Simulation summary

LiSbO2 [P4mm] by PBE+D3(BJ) => cell volume per atom 14 Å³/atom
γ-TiCu [P4/nmm], biaxially strained by +0.5% in the (100) plane by GGA-PBEsol => cell volume per atom 14 Å³/atom; vs measured: unstrained TiCu (P4/nmm): volume = 14.22 Å³/atom (diffraction)
HfTiN [Cmmm], +2.4% uniaxial strain along [010] by GGA-PBEsol => cell volume per atom 14 Å³/atom
Ga2TeSe [R3m] by PET-OMAD-S+D3(BJ) (machine-learned potential) => cell volume per atom 25 Å³/atom
ordered AlSb0.25As0.75 [P-43m], +1.5% axial strain in the [001] direction by GGA-PBE => cell volume per atom 25 Å³/atom
ordered W0.5Mo0.5N [P-3m1], -1.5% axial strain in the [1-100] direction by PET-OMAD-S (machine-learned potential) => cell volume per atom 10 Å³/atom
CdPbTe2 [P3m1] by PET-OMAD-S (machine-learned potential) => cell volume per atom 40 Å³/atom
La3ScO6 [Pm] by SevenNet-l3i5 (machine-learned potential) => cell volume per atom 16 Å³/atom
ordered Sn0.5Si0.5O2 [P2], biaxially strained by -1% in the (001) plane by PET-MAD-S 1.6+D3(BJ) (machine-learned potential) => cell volume per atom 14 Å³/atom
ordered Hg0.2Cd0.8S0.6Se0.4 [R3m] by MACE-MPA-0 (machine-learned potential) => cell volume per atom 28 Å³/atom
AgCuIn2Se2S2 [P-4], biaxially strained by -1.6% in the (100) plane by PET-MAD-S 1.6 (machine-learned potential) => cell volume per atom 24 Å³/atom
Zn3P2 [Ia-3], +1% biaxial strain in the (001) plane by PET-MAD-S 1.6+D3(BJ) (machine-learned potential) => cell volume per atom 18 Å³/atom; vs measured: unstrained Zn3P2 (P42/nmc): volume = 18.59 Å³/atom (diffraction)